{"formula": "ordered Ba0.75Ca0.25Se", "sg": "P4/mmm", "case": "-3% axial strain in the [110] direction", "xc": "PBEsol", "mean atomic volume [Å3/atom]": 32.3}
{"formula": "Cr2TiMo3V6", "sg": "Immm", "xc": "HSE06", "mean atomic volume [Å3/atom]": 13.5}
{"formula": "SnS2", "sg": "Pna2_1", "xc": "r2SCAN", "density [g/cm^3]": 3.549, "nearest-neighbor distance averaged over all atoms [Å]": 2.405, "a [Å]": 6.486, "unit cell dimension b [Å]": 8.339, "unit cell dimension c [Å]": 6.327, "average Sn-site bond length (4 nearest neighbors) [Å]": 2.411, "lab value": "SnS2 (P-3m1): density 4.5 g/cm³ (288 to 298 K)"}
{"formula": "BiTlCl6", "sg": "P312", "xc": "SevenNet-0+D3(BJ) (machine-learned potential)", "single-crystal elastic constant C44 [GPa]": 2.80, "Poisson's ratio (Voigt–Reuss–Hill average)": 0.316}
{"formula": "FeVSb", "sg": "P6_3/mmc", "case": "+1.5% axial strain in the [1-100] direction", "xc": "MS-PBEl", "D(E) averaged from about 0.2 eV below to about 0.2 eV above EF [states/eV per atom]": 0.693}
{"formula": "ZnPt2Mo", "sg": "P4/mmm", "xc": "PET-OMat-S (machine-learned potential)", "bulk modulus K [GPa]": 205}
{"formula": "ScCaCsF6", "sg": "P-6", "xc": "PBEsol", "single-crystal elastic constant C33 [GPa]": 171.0, "single-crystal elastic constant C44 [GPa]": 39.94, "Poisson's ratio (Voigt–Reuss–Hill average)": 0.339, "longitudinal wave speed cL in a polycrystal [km s⁻¹]": 5.009, "transverse wave speed cT in a polycrystalline solid [km s⁻¹]": 2.471, "Debye temperature from elastic constants [K]": 346.0}
{"formula": "CuAuSrSi2", "sg": "I-4m2", "xc": "PET-OMAD-S (machine-learned potential)", "isotropic shear modulus μ (Hill approximation) [GPa]": 51.95, "polycrystalline Young's modulus (Hill) [GPa]": 130.9, "single-crystal elastic constant C11 [GPa]": 159.3, "single-crystal elastic constant C12 [GPa]": 36.08, "single-crystal elastic constant C13 [GPa]": 66.41, "single-crystal elastic constant C33 [GPa]": 169.3}
{"formula": "Ga7P3As3Sb", "sg": "R3m", "xc": "GFN1-xTB (tight binding)", "bulk modulus K [GPa]": 61}
{"formula": "ordered Ba0.5Sr0.5", "sg": "P-6m2", "xc": "HSE06", "mean atomic volume [Å3/atom]": 62.7}
{"formula": "AlGa2In3N6", "sg": "Pmm2", "xc": "r2SCAN", "density [g/cm^3]": 6.253, "nearest-neighbor distance averaged over all atoms [Å]": 2.015, "a [Å]": 3.326, "unit cell dimension b [Å]": 3.326, "unit cell dimension c [Å]": 14.28, "average N-site bond length (4 nearest neighbors) [Å]": 2.049}
{"formula": "L12 Rh3Ti", "case": "+1.5% axial strain in the [001] direction", "xc": "rSCAN", "mean atomic volume [Å3/atom]": 14.0, "lab value": "unstrained Rh3Ti (Pm-3m): volume 13.96 Å³/atom (diffraction)"}
{"formula": "MoYN3", "sg": "Ama2", "xc": "PBEsol", "bulk modulus K [GPa]": 136}
{"formula": "K2AuAs", "sg": "Cmcm", "xc": "r2SCAN", "heat of formation [eV/atom]": -0.63}
{"formula": "Sn3S5Se", "sg": "P31m", "case": "(0001)-plane biaxial strain: +0.75%", "xc": "r2SCAN+D3(BJ)", "a [Å]": 6.432, "unit cell dimension c [Å]": 5.980, "density [g/cm^3]": 4.615, "nearest-neighbor distance averaged over all atoms [Å]": 2.585, "d_min(Sn–first shell) [Å]": 2.570, "longest Sn bond length in the first coordination shell [Å]": 2.689}
{"formula": "NaTlSSe", "sg": "I212121", "xc": "GW (G0W0@HSE06)", "computed VBM–CBM gap [eV]": 2.28}